With PBE+U, we obtain for V2CdP2O10 (Fdd2, #43) an atomic volume of 11.4 Å³/atom. When V2CdP2O10 (Fdd2) is measured, the volume is 10.93 Å³/atom (diffraction). With MEAM (force field), we obtain for A15 PtTi3 an atomic volume of 16.5 Å³/atom. As measured, it has a volume of 15.91 Å³/atom (diffraction). Calculations on hexagonal La2O3 (P-3m1) with MACE-MPA-0+D3(BJ) (machine-learned potential) yield an atomic volume of 16.1 Å³/atom. Experiment gives La2O3 (Ia-3) a volume of 18.62 Å³/atom (diffraction). Calculations on Al2NP (R3m, #160) (-1% biaxial strain in the (11-20) plane) with PET-OMat-S+D3(BJ) (machine-learned potential) yield an atomic volume of 14.6 Å³/atom. Calculations on CoMoSi4 (P4/mmm, #123) with SevenNet-l3i5 (machine-learned potential) yield an atomic volume of 14.4 Å³/atom. With r2SCAN+rVV10, we obtain for ZnCdO2 (R3m, #160) an atomic volume of 13.7 Å³/atom. With PBEsol, we obtain for Pd3Pt3La2 (P-4m2, #115) (+1% biaxial strain in the (100) plane) an atomic volume of 18.4 Å³/atom. With PET-MAD-S 1.6 (machine-learned potential), we obtain for Al6Zr10O (P-31m, #162) an atomic volume of 19.5 Å³/atom. With rigid-ion Morse (force field), we obtain for TiSiO4 (titanium orthosilicate) (F-43m, #216) (-0.75% biaxial strain in the (001) plane) an atomic volume of 19.9 Å³/atom. With SevenNet-0 (machine-learned potential), we obtain for Co6TaTi (P4/mmm, #123) (-1.5% uniaxial strain along [100]) an atomic volume of 11.8 Å³/atom. With rigid-ion Morse (force field), we obtain for SnSi3O8 (Cmmm) (-1.6% uniaxial strain along [001]) an atomic volume of 9.1 Å³/atom. With r²SCAN, we obtain for MoWN2 (P3m1, #156) an atomic volume of 11.7 Å³/atom. Calculations on Ni2PAs (Amm2, #38) with PBEsol yield an atomic volume of 13.0 Å³/atom. Calculations on RuTiO4 (P-421m, #113) with PBEsol yield an atomic volume of 10.3 Å³/atom. Calculations on Y2Se2HI (Pmm2, #25) (-3% biaxial strain in the (010) plane) with PBEsol yield an atomic volume of 22.1 Å³/atom. With r²SCAN, we obtain for AlSc3O6 (R3, #146) an atomic volume of 10.8 Å³/atom.